Simulation summary

[r²SCAN] magnesium silicon nitride (MgSiN2) (P3m1), (11-20) facet, thickness t = 9.3 Å: computed smallest direct gap = 2.151 eV; vs observed: MgSiN2 (Pna21): smallest direct gap = 6.35 eV (film, optical transmittance)
[HSEsol] Cd2SeTe (P3m1): computed smallest direct gap = 0.906 eV
[HSE06@PBE] A-type Y2O3 (P-3m1), (0001) surface, 5.9 Å film: computed smallest direct gap = 5.707 eV; vs observed: bulk Y2O3 (Ia-3): band gap = 5.6 eV (approximate)
[PBE+D3] CdBiO2Cl (P21/m), sheet, 1 layer: computed smallest direct gap = 3.151 eV
[vdW-DF2] hexagonal lanthanum oxide (0001) surface (P-3m1), thickness t = 12.1 Å: computed smallest direct gap = 3.925 eV; vs observed: La2O3 (C-form, Ia-3): optical gap = 5.6 eV (film, onset of strong absorption, UV absorption edge)
[PBE+D3(BJ)] In4AlP2As3 (R3m): computed smallest direct gap = 0.168 eV
[r²SCAN+D3(BJ)] ordered SnS1.5Se0.5 (P21/m), 2D form, number of layers: 2: computed smallest direct gap = 1.344 eV
[PBE] alpha-cristobalite silica (100) surface, thickness t = 10.2 Å: computed smallest direct gap = 2.275 eV; vs observed: bulk SiO2 (P42/mnm): optical gap = 8.75 eV (single crystal, 290 K, optical absorption threshold)
[r²SCAN] KAgBr2 (P-3m1): computed smallest direct gap = 2.925 eV
[HSE06@PBE] CsLuS2 (11-20) surface (P63/mmc), thickness t = 3.9 Å: computed smallest direct gap = 4.032 eV
[rev-vdW-DF2] HfSn2S5Se (Cm): computed smallest direct gap = 0.815 eV
[HSE06@PBE] Tl3AsSe2S (Cm): computed smallest direct gap = 1.193 eV
[PBEsol] zinc-blende Si0.5Ge0.5 (110) surface, 15.7-Å-thick slab passivated with hydrogen: computed smallest direct gap = 0.775 eV
[PBE] zinc-blende Sn0.5Ge0.5 (110) surface, 11.0-Å-thick slab passivated with hydrogen: computed smallest direct gap = 0.330 eV
[PBEsol] ordered In0.5Ga0.5Sb, film, in (11-20) orientation,, about 9 Å thick, with phosphorus in place of the outermost antimony: computed smallest direct gap = 1.065 eV
[MS2] ordered SrCaSi0.5Ge0.5 (100) surface (Pmn21), thickness t = 9.8 Å: computed smallest direct gap = 0.399 eV
[rSCAN] KZnBi (100) surface (P4/nmm), thickness t = 4.7 Å (remark: doubtful: the gap is so narrow that the bands may be crossed or inverted): computed smallest direct gap = 0.114 eV
[vdW-DF2] InGa2AlS6 (Cm): computed smallest direct gap = 1.053 eV
[PBE+D3(BJ)] HfSn2S4Se2 (Cm): computed smallest direct gap = 0.921 eV
[HSE06@PBE] ZnTe (F-43m): computed smallest direct gap = 2.083 eV; vs observed: band gap = 2.25 eV (zinc blende)
[HSE06@PBE] Zn2SSe (P3m1), (11-20) surface, 3.9 Å film: computed smallest direct gap = 3.938 eV
[PBE] anatase hafnium oxide (100) surface, thickness t = 4.0 Å: computed smallest direct gap = 4.511 eV; vs observed: bulk HfO2 (phase not stated): smallest direct gap = 5.9 eV
[HSE06@PBE] ilmenite-type lithium tantalate (11-20) surface, thickness t = 7.9 Å: computed smallest direct gap = 6.002 eV; vs observed: bulk LiTaO3 (R3c): smallest direct gap = 4.9 eV (298 K)
[PBEsol] 2H-silicon carbide (11-20) surface (P63mc), 7.7-Å-thick slab passivated with hydrogen: computed smallest direct gap = 2.889 eV; vs observed: bulk SiC (cubic, F-43m): smallest direct gap = 6.0 eV (300 K)